r2SCAN+rVV10 predicts that CdZrO<sub>2</sub>Br<sub>2</sub> [P4mm] (P = 1 GPa) has a volume of 18.4 Å³ per atom.
PET-MAD-S 1.6 (machine-learned potential) predicts that hexagonal close-packed lithium metal has a volume of 21.1 Å³ per atom. Measurements on it find a volume of 21.34 Å³/atom (78 K, diffraction).
r2SCAN+rVV10 gives ordered Sn<sub>0.5</sub>Si<sub>0.5</sub>Sb [R3m] a volume of 35.3 Å³ per atom.
AM05 predicts that Pb<sub>2</sub>TiSnO<sub>6</sub> [P4/mmm] has a volume of 13.0 Å³ per atom.
LDA gives ordered Sn<sub>0.75</sub>Ge<sub>0.25</sub>O [Cm] a volume of 16.0 Å³ per atom.
PBE gives TiCo<sub>2</sub>Be [Fm-3m] a volume of 10.9 Å³ per atom.
PET-OMat-S (machine-learned potential) predicts that Mn2Ag4GaSn [R-3m] has a volume of 17.6 Å³ per atom.
PBEsol predicts that SnSeN<sub>2</sub>S [I-4m2] (uniaxial strain ∥ [110]: +1%) has a volume of 15.5 Å³ per atom.
SevenNet-0+D3(BJ) (machine-learned potential) predicts that ordered Ga<sub>0.5</sub>Al<sub>0.5</sub>As [P3m1] ((0001)-plane biaxial strain: +1%) has a volume of 23.2 Å³ per atom.
PBE predicts that chalcopyrite CuGaTe2 [I-42d] (+0.75% uniaxial strain along [001]) has a volume of 28.3 Å³ per atom.
SevenNet-0 (machine-learned potential) gives PbSrZrSnO<sub>6</sub> [F-43m] a volume of 14.4 Å³ per atom.
PET-OMat-S (machine-learned potential) gives ordered Mg<sub>0.5</sub>Cd<sub>0.5</sub>S [R-3m] ((0001)-plane biaxial strain: -0.75%) a volume of 19.2 Å³ per atom.
rev-vdW-DF2 gives Sn<sub>2</sub>CdO<sub>3</sub> [P4/nmm] a volume of 19.1 Å³ per atom.
PET-OMAD-S (machine-learned potential) predicts that antifluorite magnesium plumbide (P = 3 GPa) has a volume of 24.7 Å³ per atom. In experiments on Mg2Pb (Fm-3m) at ambient pressure, the volume is 26.38 Å³/atom (293 K, diffraction).
SevenNet-l3i5 (machine-learned potential) gives Ta<sub>5</sub>WN<sub>6</sub> [P-31m] a volume of 10.8 Å³ per atom.
PET-OMat-S (machine-learned potential) predicts that TaNbCN [P6<sub>3</sub>mc] ((0001)-plane biaxial strain: +1.6%) has a volume of 11.6 Å³ per atom.